Mg$_{3}$In$_{2}$Se$_{6}$ (R3) by r²SCAN => mass density 4.15 g/cc, formation energy ΔE$_{cp}$ relative to the most competing phases 27 meV atom⁻¹, cohesive energy per atom 3.39 eV/atom
Pu$_{2}$Pt$_{3}$ (Cmce) by r²SCAN => total magnetic moment per atom 0.0 μ_B/atom
tetragonal lanthanum orthovanadate (I4$_{1}$/amd), Na atom occupying a La lattice site (Na$_{La}$) by r2SCAN, against HSE06's band edges => distance of the deepest charge transition level from the closer band edge 1.46 eV, defect luminescence band maximum 2.41 eV, classical energy barrier to non-radiative capture at the defect 2.05 eV
Ba$_{8}$Zn$_{7}$SnAs$_{8}$F$_{8}$ (I-4m2) by r2SCANh => mass density 5.71 g/cc, formation energy ΔE$_{cp}$ relative to the most competing phases 49 meV atom⁻¹
Hg$_{2}$Cd$_{2}$ZnTe$_{5}$ (I-4m2) by HSE06 => computed minimum direct band gap 0.81 eV, computed band gap with SOC 0.52 eV, mass density 6.48 g/cc, formation energy ΔE$_{cp}$ relative to the most competing phases 9 meV atom⁻¹
Pd$_{4}$AuIn (C2/m) by r2SCAN+rVV10 => elongation ratio of the Wulff shape 1.01, flatness of the equilibrium crystal shape 1.05, weighted surface energy γ̄ (Wulff shape) 1.67 J/m², nanoparticle formation energy (size 5 nm) -0.149 eV/atom, equilibrium crystal shape (ECS) sphericity Ψ 0.93
Ca$_{2}$Pt$_{2}$In (C2/c) by r2SCAN+rVV10 => formation enthalpy -1.0 eV/atom
La$_{3}$Ni$_{4}$Si$_{4}$ (Immm) by r²SCAN => formation enthalpy -0.8 eV/atom
Ca$_{2}$Zn$_{5}$Si (Cmcm) by r²SCAN => formation enthalpy -0.3 eV/atom
PbFeGe$_{3}$O$_{7}$(OH)$_{2}$·H$_{2}$O (P2$_{1}$/m) by r2SCAN+U => volume 11 Å³/atom
CaY2Te4 (P2/m) by r2SCAN+rVV10 => volume 34 Å³/atom
rutile tin(IV) oxide (P4$_{2}$/mnm) by rev-vdW-DF2 => volume 12 Å³/atom [experiment: volume 11.91 Å³/atom (diffraction)]
CoSbS (cobalt sulfoantimonide) (P2$_{1}$3), neutral S-site vacancy (VS), S-rich by r²SCAN => formation enthalpy 3.2 eV
NiVO4 (C2/m) by r2SCAN+U => formation enthalpy -1.7 eV/atom
γ′-U$_{2}$Mo by r2SCAN+rVV10 => elongation ratio of the Wulff shape 1.02, flatness of the equilibrium crystal shape 1, weighted surface energy γ̄ (Wulff shape) 2.19 J/m², nanoparticle formation energy (size 5 nm) 0.417 eV/atom, equilibrium crystal shape (ECS) sphericity Ψ 0.97, A({001})/A$_{total}$ from the Wulff construction 6 %
HfNbC$_{2}$ (R-3m) by r2SCAN+rVV10 => computed VBM–CBM gap 0.0 eV
Zr2Ge (P-62m), (30-31) surface by r²SCAN => surface energy 2.0 J/m²
KMgAs (P4/nmm), (100) surface by r²SCAN (remark: on (100), next to As, K and Mg) => energy barrier for dissociating gaseous H$_{2}$ on the surface (r²SCAN) 0.47 eV, kinetic barrier to dissociation of surface-bound H$_{2}$ with the r2SCAN meta-GGA 0.55 eV, r2SCAN transition-state energy for H$_{2}$ dissociation 0.47 eV, H$_{2}$ dissociated-state energy with the fragments next to each other (r2SCAN meta-GGA) -0.11 eV
Mg$_{2}$Cd$_{3}$Se$_{5}$ (Cmc2$_{1}$) by r2SCAN+rVV10 => volume 27 Å³/atom
TiS (titanium monosulphide) (Fm-3m) by r²SCAN => mass density 4.12 g/cc, cohesive energy per atom 5.23 eV/atom, Fermi-level density of states 0.892 per eV per atom [experiment: TiS (P63/mmc): density 4.46 g/cm³]
PrSF (P4/nmm) by the Wannier-Mott model (on r2SCAN's masses and permittivity) (remark: by the Wannier-Mott model; 4f levels left out) => computed binding energy of the exciton associated with the optical gap 0.11 eV
HfTc2Sb (#225) by r2SCAN+rVV10 => mass density 12.39 g/cc, formation energy ΔE$_{cp}$ relative to the most competing phases 12 meV atom⁻¹, cohesive energy per atom 6.08 eV/atom, Fermi-level density of states 0.57 per eV per atom
HfZr$_{3}$ (P6$_{3}$/mmc) by r²SCAN => elongation ratio of the Wulff shape 1.06, flatness of the equilibrium crystal shape 1, Wulff area fraction of the main facet family 44 %, weighted surface energy γ̄ (Wulff shape) 1.852 J/m², nanoparticle formation energy (size 5 nm) 0.343 eV/atom, equilibrium crystal shape (ECS) sphericity Ψ 0.97
AgCd$_{2}$AlSe$_{4}$ (I-42m) by an optimally tuned hybrid with spin-orbit coupling => computed VBM–CBM gap 2.4 eV
Ti$_{5}$Bi (Cmmm) by r2SCAN+rVV10 => maximum local magnetic moment 1.20 Bohr magnetons, saturation magnetisation μ_0M_s 0.00 T, absolute spin polarisation at the Fermi level 0.00 %, magnetic energy difference ΔE = E$_{other}$ − E$_{FM}$ (lowest-energy other order) -45 meV per magnetic atom
SrGaGe (P63/mmc) by r2SCAN+rVV10 => modulus of elasticity in shear 42 GPa, E-modulus 99 GPa
Mg3Au2Sn (P-3m1) by r²SCAN => volume 19 Å³/atom
stillwellite-type BaBAsO$_{5}$(10-10) slab by band alignment in G0W0 (on r2SCAN's bands) => G0W0 ionization potential of the most stable surface 9.14 eV, EA (G0W0) 1.87 eV
pseudowollastonite-type strontium metagermanate (C2/c) by QSGW with the vertex => E$_{g}$ (QSGW with vertex corrections) 7.77 eV, minimum direct band gap from QSGW with vertex corrections 7.83 eV [experiment: band gap 5.2 eV (optical transmission); SrGeO3 (cubic perovskite, Pm-3m): smallest direct gap 3.5 eV]
ilmenite sodium metabismuthate by G0W0 with the Bethe-Salpeter equation (from r2SCAN) (remark: estimated for the indirect exciton, with the direct one at 2.90 eV) => computed optical band gap (G0W0-BSE) 2.76 eV [experiment: band gap 2.53 eV]
MgCdZn$_{2}$Se$_{4}$ (I-4) by r2SCAN+rVV10, without spin-orbit coupling, over all directions => effective mass of electrons 0.15 m_0
CdZn$_{4}$Te$_{5}$ (P3m1), Ag atom occupying a Cd lattice site (AgCd) by the study of a defect (r2SCAN+rVV10, against HSE06's band edges, with one trapped carrier's self-interaction removed) => defect formation energy (DFE) with E$_{F}$ at the center of the band gap, under defect-favoring growth conditions -0.22 eV